We ran WC on TiGe₂C₃ (P6₃mc, no. 186) (on the lattice of TiSi2C3) and found that its calculated smallest direct gap is 1.669 eV. When CdPb₂I₆ (C2/m, no. 12) (on the lattice of MgPb2I6) is calculated with HISS, the calculated smallest direct gap is 3.419 eV. We ran HSE06 on Li2TlGaS4 (I-4) and found that its calculated smallest direct gap is 2.822 eV. When Cd4S3Se (Amm2) is calculated with HSE06, the calculated smallest direct gap is 1.815 eV. We ran r2SCAN+SOC on Mg3TaN3 (Cmcm) (+2% biaxial strain in the (100) plane, other dimensions held) and found that its calculated smallest direct gap is 0.169 eV. We ran DD-r2SCANH on CdZn2S2Se (I-4m2) (on the lattice of MgZn2S2Se) and found that its calculated smallest direct gap is 2.911 eV. We ran r2SCAN+D3(BJ) on boron monoselenide (Fmm2, no. 42) and found that its calculated smallest direct gap is 3.289 eV. We ran M06-SX on In₂AlSbAs₂ (Cm, no. 8) and found that its calculated smallest direct gap is 0.910 eV. As measured, SnO2 (rutile, P42/mnm) has a band gap of 3.5 eV. When tin dioxide (P2₁/c, no. 14) is calculated with r2SCAN+rVV10, the calculated smallest direct gap is 1.617 eV. When ZnB2GeO6 (R-3) is calculated with HSE06, the calculated smallest direct gap is 6.197 eV. When BaGa₂B₂O₇ (R32, no. 155) (on the lattice of SrGa2B2O7) is calculated with DD-RSH-CAM, the calculated smallest direct gap is 8.710 eV. In experiments on unstrained SiC (cubic, F-43m), the smallest direct gap is 6.0 eV (300 K). We ran QSGW on silicon carbide (P3m1, no. 156) (+3% biaxial strain in the (11-20) plane) and found that its calculated smallest direct gap is 4.015 eV. When BaB2HfO6 (R-3) (-1% uniaxial strain along [11-20]) is calculated with HSE06, the calculated smallest direct gap is 6.789 eV, the energy relative to the unstrained cell is 0.721 meV/atom and the uniaxial stress, positive in tension is -1.732 GPa. When Sr2ZrO3F2 (P4/nmm) is calculated with HISS, the calculated smallest direct gap is 6.437 eV. We ran LDA on AuCuIn₂O₄ (P6̄m2, no. 187) (at 4 GPa) (remark: doubtful: the gap is so narrow that the bands may be crossed or inverted) and found that its calculated smallest direct gap is 0.775 eV. We ran SG4 on Rb₂CuBi (Cmcm, no. 63) and found that its calculated smallest direct gap is 0.724 eV. We ran HSE06 on Al₄C₂SSe (I4̄, no. 82) and found that its calculated smallest direct gap is 2.301 eV. When Li₂AcAlSe₃S (Cm, no. 8) is calculated with PBEsol, the calculated smallest direct gap is 2.407 eV. In the lab, Mg2SiO4 (forsterite, olivine, Pnma) shows a band gap of 8.8 eV (approximate). We ran DD-r2SCANH on magnesium orthosilicate (Fddd, no. 70) and found that its calculated smallest direct gap is 8.312 eV. Experimentally, CdZn3Se4 (alloy, F-43m) has a band gap of 2.46 eV (film, 15 K, photoluminescence). When CdZn3Se4 (Pm) is calculated with HSE06, the calculated smallest direct gap is 2.067 eV. We ran DSH on Cs₂SeCl₄Br₂ (I4/mmm, no. 139) (+3% biaxial strain in the (001) plane, other dimensions held) and found that its calculated smallest direct gap is 4.424 eV. We ran PBE0-1/3 on InAl₂P₂Sb (Imm2, no. 44) (on the lattice of InAl2P2As) and found that its calculated smallest direct gap is 1.932 eV. When Al₄P₃Sb (Amm2, no. 38) is calculated with LC-ωPBE, the calculated smallest direct gap is 5.381 eV. We ran HSE12s on Hg4SnGe3S4 (P3m1) (on the lattice of Hg4SnPb3S4) and found that its calculated smallest direct gap is 1.370 eV. We ran r2SCAN+D3(BJ) on ZrP₂O₆F₂ (P3̄m1, no. 164) and found that its calculated smallest direct gap is 4.824 eV. We ran LDA on TlHCl₂ (R3̄m, no. 166) and found that its calculated smallest direct gap is 3.703 eV. Measurements on CuGaO2 (Pna21) find an optical gap of 1.47 eV (at an unstated temperature, by diffuse reflectance, on a powder). We ran evGW0@PBEsol on delafossite copper gallium oxide and found that its calculated smallest direct gap is 3.553 eV. When CuAl₃P₂Se₂ (P4̄m2, no. 115) is calculated with HSE06, the calculated smallest direct gap is 1.917 eV. We ran N12 on lead(IV) sulfide (I4/mcm, no. 140) (remark: doubtful: the gap is so narrow that the bands may be crossed or inverted) and found that its calculated smallest direct gap is 0.845 eV. When barium aluminum niobate (Fm3̄m, no. 225) (+1.2% uniaxial strain along [111]) is calculated with GLLB-SC, the calculated smallest direct gap is 5.332 eV. We ran DD-PBE0 on SeO2 (Ama2) and found that its calculated smallest direct gap is 6.347 eV. Measurements on unstrained Mg2Si (Fm-3m) find a smallest direct gap of 2.17 eV. When magnesium silicide (Fm3̄m, no. 225) (+2% biaxial strain in the (111) plane, other dimensions held) is calculated with HSE06, the calculated smallest direct gap is 2.256 eV.